* ScHf3TiMoN6 in C2, (111) surface: r2SCAN surface energy σ 2.18 J m-2
* Na6LiAl3Ge2O12 in Pc, (010) surface: r2SCAN surface energy σ 1.15 J m-2
* Se3Ti in P21/m, no. 11: r2SCAN interlayer slip barrier per unit area 1.13 meV Å⁻², energy barrier for interlayer sliding at the more resistant gap if two exist 1.13 meV Å⁻²
* InO6Y3 in R-3, no. 148, (21-34) surface: r2SCAN valence band maximum below the vacuum level 4.77 eV
* Au3Hf4K5O12 in C2/m, no. 12: the study of doping limits (r2SCAN, against HSE06's band edges) depth of the n-type pinning level below the bottom of the conduction band 3.30 eV
* FLa4N2 in P-3m1, no. 164: PBEsol cell volume per atom 20.9 A^3/atom
* Rb2Nb40Sb11Te4I2 in Imm2: r2SCAN+rVV10 cell volume per atom 21.5 A^3/atom
* Cu3Ir2O24Pt3Ru4 in Immm, no. 71: r2SCAN cell volume per atom 10.4 A^3/atom
* Ag3LiO6Ti2 in C2/m, no. 12: vdW-DF-cx theoretical band gap 1.36 eV
* Mn11RhSe12 in C2/m: r2SCANh maximum atomic magnetic moment μ_max 4.43 μB, saturation magnetization 0.10 T
* LaPrF6 in P321, ion: F, by: vacancy, directions: 3: r2SCAN (on a learned potential's structures, which DFT didn't relax again where its forces were small, with any size correction from that potential's own relaxations) 3D percolation barrier for vacancy-mediated F migration 0.25 eV
* LaY4Pd14 in P-1: r2SCAN theoretical band gap 0.00 eV
* Co(PO2Cl2)Cl·H2O in P21/c, no. 14: r2SCAN+U+rVV10 magnetic moment per atom 0.00 μB/atom
* B2C2Mg in Pbcn, no. 60: PBEsol cell volume per atom 9.4 A^3/atom
* AlB2-type B2Cr in P6/mmm, no. 191: r2SCAN incompressibility 227 GPa; vs experiment: bulk modulus 240.2 GPa (single crystal, 300 K, rectangular parallelepiped resonance)
* As3GeLiSi2 in Pnma, no. 62: r2SCAN+rVV10 magnetic moment per atom 0.00 μB/atom
* Ga3Mo6N4 in P-6m2, no. 187: r2SCAN cell volume per atom 12.2 A^3/atom
* In3S12Sc7 in P21/m, no. 11: r2SCAN+rVV10 shear modulus of elasticity 27 GPa, Young's modulus 64 GPa
* monteponite (CdO): r2SCAN cell volume per atom 13.0 A^3/atom; vs experiment: volume 12.95 Å³/atom (diffraction)
* Li12Nb2O17Sb2 in Cm, no. 8, (0 0 1) surface: r2SCAN surface energy σ 0.88 J m-2
* BiSn in R3m, no. 160: r2SCAN+rVV10 formation energy from the elements 0.06 eV per atom
* AsS3 in I213: HSE06 theoretical minimum vertical gap between the valence and conduction bands 3.15 eV
* C2Si in Pna21, no. 33: r2SCAN magnetic moment per atom 0.00 μB/atom
* BaO12Ti6 in R-3, no. 148: r2SCAN shear modulus of elasticity 76 GPa, Young's modulus 194 GPa
* As4Mg23N8Sb4Zn in Amm2, no. 38: r2SCAN density ρ 4.05 g/cc, cohesive energy of the solid 3.30 eV per atom
* orthorhombic BMn2, (1 1 1) surface: r2SCAN work function φ 4.11 eV
* Ba3In2O4Y in P-421m, no. 113: r2SCAN cell volume per atom 22.9 A^3/atom
* Cd5H2F12 in C2/m: HSE06+D3 theoretical band gap 5.46 eV
* GaLiO4Zn2 in I-4, no. 82: HSE06 theoretical minimum vertical gap between the valence and conduction bands 3.61 eV, theoretical band gap with SOC 3.61 eV, density ρ 4.98 g/cc, formation energy ΔE_cp relative to the most competing phases 16 meV per atom
* Pb2Bi2Te5 in P-3m1: r2SCAN+rVV10 cell volume per atom 35.2 A^3/atom
* CsNb19Sb5Te4 in P4mm, no. 99: r2SCAN+rVV10 magnetic moment per atom 0.00 μB/atom
* GeSi7C8 in R3m: HSE06 theoretical band gap 2.49 eV